Calculated properties

| compound | symmetry | system | functional | result | experiment |
|---|---|---|---|---|---|
| lithium tantalum niobium oxide Li2TaNbO4 | Amm2, No. 38 | H_i defect | r²SCAN+rVV10, against HSE06's band edges | distance of the deepest charge transition level from the closer band edge 0.86 eV; donor ionisation energy (EC − ED) 0.86 eV; acceptor transition level relative to the valence band maximum 1.92 eV | - |
| strontium chromium tungsten oxide Sr2CrWO8 | I-4, No. 82 | - | DFT-HSE06 | calculated electronic band gap 4.17 eV | - |
| Sn2Cu2Ir3Hf3Sc2Sb3 | R3m, No. 160 | - | DFT-r2SCAN | heat of formation -0.85 eV per atom | - |
| CeGeO4 | I41/a | - | DFT-r2SCAN | compression modulus 177 GPa | - |
| lithium yttrium germanide LiYGe | P-62m, No. 189 | - | DFT-r2SCAN | heat of formation -0.82 eV per atom | - |
| SrZr2N3 | P-3m1 | face: (0 1 2) | DFT-r2SCAN | E_surf of the energetically most favourable (012) termination 1.09 J m⁻²; electron work function ϕ of the (012) facet in its energetically favoured termination 1.63 eV | - |
| lithium calcium cobalt oxide LiCa3CoO6 | R-3c, No. 167 | (11-20) surface | the study of adsorption in HSE06 (starting from r²SCAN's structures) | E_ads(H) from HSE06 -2.58 eV | - |
| mercury zirconium nitride HgZr5N4 | R-3m, No. 166 | - | revTPSS | density 8.41 g/cm³; total DOS at the Fermi energy 0.54 per eV per atom | - |
| yttrium silver bromide YAgBr4 | Cmmm, No. 65 | - | HSEsol | net magnetization 0.00 μB per atom | - |
| lutetium silver bismuth oxide Lu15AgBi16O48 | P1, No. 1 | - | HSEsol | average volume per atom 15.0 Å^3/atom | - |
| intermetallic HoPdGa2 (010) surface | Cmcm, No. 63 | differently terminated | DFT-r2SCAN | surface energy γ 1.27 J m⁻² | - |
| strontium oxide SrO2 | P2/c, No. 13 | - | r²SCAN+U+rVV10 | heat of formation -2.20 eV per atom | SrO2 (I4/mmm): formation enthalpy -633.6 kJ/mol (298 K, Kubaschewski thermochemical tables) |